Compound & Symmetry & Method & Formation enthalpy [eV/atom] & experiment \\
\hline
rhombohedral Co3 Os1 Sb12 & R-3, #148 & r2SCAN meta-GGA & -0.10 & - \\
monoclinic Ge2 O7 Sr1 Zn2 & C2/c, #15 & r2SCAN meta-GGA & -2.06 & - \\
CaMg2Pd2 & I4/mmm & r2SCAN meta-GGA & -0.57 & - \\
orthorhombic barium metaniobate & Pbam, #55 & r2SCAN meta-GGA & -3.12 & - \\
hexagonal chromium(II) sulfide & P63/mmc, #194 & r2SCAN meta-GGA & -0.87 & CrS (phase not stated): formation enthalpy = -0.8069 eV/atom (298 K) \\
orthorhombic Ca1 Ga1 Pt1 & Pnma, #62 & r2SCAN meta-GGA & -0.99 & - \\
monoclinic Nb2 Pd1 Se6 & C2/m, #12 & r2SCAN+rVV10 & -0.81 & - \\
orthorhombic lead iodide & Pnma, #62 & r2SCAN+rVV10 & -0.69 & PbI2 (P-3m1): formation enthalpy = -0.6063 eV/atom (standard enthalpy quoted from a thermochemical table) \\
2H-molybdenum ditelluride & - & r2SCAN+rVV10 & -0.31 & MoTe2 (P21/m): formation enthalpy = -84 kJ/mol (powder, 298.15 K, quoted from O'Hare and Hope) \\
triclinic Br1 I3 O1 Sr3 & P-1, #2 & r2SCAN+rVV10 & -2.32 & - \\
tetragonal Ru2 Th1 Zn2 & I4/mmm, #139 & r2SCAN meta-GGA & -0.23 & - \\
BaBiPo2Te & P4/nmm & rev-vdW-DF2 & -0.79 & - \\